DFT results

Task: estimate the DFT-HSE06 result for AuCuAgY3Te6 (space group P1).
Answer: calculated Eg 1.0 eV

Q: What does DFT-r2SCAN give for the (10-14) surface of Hf3TaBe4Ge4 (space group P-3m1)?
A: The surface energy per unit area is 1.6 J/m2.

Task: estimate the DFT-r2SCAN result for NaLiTlBi intermetallic (space group P4/nmm).
Answer: bulk modulus K 27 GPa

Task: estimate the DFT-r2SCAN result for GaSbTe (space group Pnma).
Answer: D_calc 5.31 g/cm3, formation energy with respect to competing phases -9 meV/atom and energy of cohesion 2.86 eV per atom

Task: estimate the anisotropic Eliashberg theory in PBEsol result for LiAl7 intermetallic (space group Fm-3m).
Answer: Tc obtained by solving the anisotropic Eliashberg equations 0.6 K

Q: What does DFT-r2SCAN give for the (110) surface of PdGa2 intermetallic (space group Fm-3m)?
A: The work function φ is 4.6 eV.

Q: What does r2SCAN+rVV10 give for the (10-12) surface of CaCuP (space group P63/mmc)?
A: The surface energy per unit area is 1.2 J/m2.

Q: What does r2SCAN+rVV10 give for MgSb2S4 (space group Pnma)?
A: The calculated Eg (direct) is 1.57 eV.

Q: What does r2SCAN+U give for the vanadium tungsten oxide VWO4 (space group P-1)?
A: The net magnetization is 0.0 μB/atom.

Q: What does r2SCAN+rVV10 give for Ba2HgSbO6 (space group Fm-3m)?
A: The plasma frequency for light polarized along a is 2.87 eV, the plasma frequency along the b axis is 2.87 eV, the plasma frequency ωp along c is 2.87 eV and the maximum plasma frequency over all directions is 2.87 eV.

Task: estimate the DFT-r2SCAN result for ruthenium disulfide (space group Pbca).
Answer: mean atomic volume 15 Å³ per atom
Experiment gives RuS2 (Pa-3) a volume of 14.72 Å³/atom (diffraction).

Q: What does phonons alone in r2SCAN, at 300 K give for ScSiSe (space group P4/nmm) (spin-orbit: if heavy)?
A: The ρph(300 K) from r2SCAN with any SOC correction is 23.98 uOhm cm and the electronic mean free path ℓ at T = 300 K from r²SCAN, with any spin–orbit coupling correction included is 6.9 nm.

Q: What does r2SCAN+rVV10 give for the sodium bismuth selenide NaBi3Se4 (space group Pm-3m)?
A: The net magnetization is 0.0 μB/atom.

Q: What does r2SCAN+rVV10 give for lead hafnate (space group R3c)?
A: The mean atomic volume is 14 Å³ per atom.
Experiment gives PbHfO3 (Pbam) a volume of 14.10 Å³/atom (100 K, diffraction).

Q: What does Boltzmann equation in the hybrid HSE06 give for the copper zinc oxide Cu2Zn3O5 (space group I-4m2) (temperature: 300) (remark: without scattering by spins)?
A: The κl,avg (HSE06, T = 300 K) is 26.6 W/m·K, the smallest principal value of the HSE06 BTE lattice thermal conductivity tensor at 300 K is 12.70 W/m·K and the lattice thermal conductivity anisotropy ratio κ_max/κ_min at 300 K (BTE, HSE06) is 2.64.

Task: estimate the DFT-PBEsol result for Ti5Pt3 intermetallic (space group P6_3/mcm).
Answer: lowest plasma frequency ωp along any direction 1.79 eV, maximum plasma frequency over all directions 3.58 eV, plasma frequency for light polarized along a 1.79 eV, plasma frequency along the b axis 1.79 eV, plasma frequency ωp along c 3.58 eV and rms Fermi velocity 1.99 10⁵ m/s

Task: estimate the G0W0 from r2SCAN result for Ac2Te3S2 (space group Cmmm).
Answer: G0W0 quasiparticle lifetime of electrons 2 eV above the Fermi level 21.0 fs, G0W0 electron inelastic mean free path at 2 eV 11.1 nm, G0W0 electron inelastic mean free path at 5 eV 1.7 nm, G0W0 hole lifetime at 2 eV 14.6 fs and inelastic mean free path (IMFP) of 2 eV holes from G₀W₀ 6.9 nm

Q: What does DFT-r2SCAN give for ZnGa2SnN4 (space group I-4)?
A: The G is 90 GPa and the Young's modulus is 229 GPa.

Q: What does DFT-r2SCAN give for the (001) surface of NaAlTi7O16 (space group Pmm2)?
A: The surface energy per unit area is 0.1 J/m2.

Q: What does DFT-r2SCAN give for pyrite-type magnesium fluoride?
A: The maximum directional lattice thermal conductivity at 300 K from the Boltzmann transport equation with r2SCAN is 9.76 W/m·K.

Q: What does DFT-PBEsol give for the palladium telluride Pd2Te3 (space group R-3c)?
A: The E_f is -0.3 eV per atom.

Task: estimate the r2SCAN+rVV10 result for LuBe2B2O7H (space group C2).
Answer: mean atomic volume 10 Å³ per atom

Q: What does DFT-r2SCAN give for sodium metavanadate (space group Cc)?
A: The static relative permittivity is 20.
Experimentally, NaVO3 (C2/c) has a static permittivity of 17 (single crystal, along c).

Q: What does r2SCAN+U give for scandium tantalate (space group Cmmm)?
A: The E_f is -3.5 eV per atom.